We ran DFT-PBEsol on tetragonal TaVSe5 (I4mm) and found that its density is 4.109 g/cm³, its mean distance to the nearest neighbour is 2.333 Å, its lattice constant a is 6.578 Å, its lattice constant c is 11.71 Å and its mean distance from the Se site to its 2 nearest neighbours is 2.387 Å. When tetragonal CuCd2GaSe4 (I-42m) is calculated with DFT (r2SCAN), the volume is 25.2 Å³/atom. We ran DFT-PBEsol on rhombohedral AuLi4 (R-3m) and found that its calculated band gap is 0.00 eV. We ran DFT-PBEsol on cubic LaB6 (lanthanum hexaboride) (Pm-3m) ((111) biaxial strain, ε = -1%) and found that its volume is 9.9 Å³/atom. As measured, unstrained LaB6 (Pm-3m) has a volume of 10.26 Å³/atom (diffraction). We ran DFT-PBE on cubic LuTe (lutetium monotelluride) (Fm-3m) (lattice fixed to that of LuSe) and found that its elastic constant C44 is 2.34 GPa and its Poisson's ratio (Hill average) is 0.382. When tetragonal CsNaPb2Br6 (P4/mmm) (pressure: 2 GPa) is calculated with PET-MAD-S 1.6 (machine-learned potential), the volume is 37.8 Å³/atom. We ran PET-OMat-S+D3(BJ) (machine-learned potential) on rhombohedral BaSrTi2O6 (BST 50/50) (R3m) ((0001) biaxial strain, ε = -1%) and found that its energy relative to the unstrained cell is 2.621 meV/atom and its mean in-plane stress, positive in tension is -3.434 GPa. When ScGa2BN4 (Pm) is calculated with LAK, the volume is 11.0 Å³/atom.